With SevenNet-l3i5 (machine-learned potential), we obtain for PbGaV<sub>4</sub> [P4/mmm] an elastic stiffness constant C<sub>44</sub> of 53.22 GPa, a Poisson's ratio (Voigt–Reuss–Hill average) of 0.367, a longitudinal sound speed in the polycrystalline material of 5.113 km s⁻¹, a polycrystalline shear wave velocity of 2.345 km s⁻¹ and a θ<sub>D</sub> from elastic constants of 315.6 K.
Calculations on Cd<sub>2</sub>MgSe<sub>3</sub> [P3m1] with LDA (VWN) yield a calculated E<sub>g</sub>^dir of 0.711 eV.
With PBEsol+D3, we obtain for Na<sub>2</sub>HOBr [P2<sub>1</sub>/m] (remark: doubtful) a direction-averaged hole mass m<sub>h</sub> (harmonic mean) of 0.907 m₀.
When unstrained ZnGeN2 (Pna21) is measured, the volume is 11.40 Å³/atom (diffraction). Calculations on chalcopyrite ZnGeN<sub>2</sub> (-0.5% biaxial strain in the (001) plane) with PBEsol yield a V/N of 11.2 Å³/atom.
Calculations on Ta<sub>4</sub>GeP<sub>3</sub> [C2] with r2SCAN+SOC (remark: doubtful: the cell and its end members may not have kept one structure) yield a mixing energy relative to TaGe and TaP in the I41md structure of 13.47 meV per atom.
Calculations on NaTiFeBiO6 [R3] with SevenNet-0 (machine-learned potential) yield a modulus of rigidity (Hill average) of 39.82 GPa, a Young's modulus E in the Hill approximation of 104.3 GPa, an elastic stiffness constant C<sub>11</sub> of 171.9 GPa, an elastic stiffness constant C<sub>12</sub> of 81.72 GPa, an elastic stiffness constant C<sub>13</sub> of 48.23 GPa and an elastic stiffness constant C<sub>33</sub> of 136.2 GPa.
Calculations on Mo<sub>3</sub>Nb<sub>5</sub> [P4/mmm] with HSE06 yield an E<sub>f</sub> of -0.12 eV/atom.
Measurements on Ga2O3 (C2/m) find a thermal conductivity of 21 W/(m K) (β). With r2SCAN, we obtain for monoclinic Ga<sub>2</sub>O<sub>3</sub> an orientation-averaged phonon thermal conductivity at 300 K of 18.57 W m-1 K-1 and an orientation-averaged phonon thermal conductivity at 300 K for isotopically pure material of 18.77 W m-1 K-1.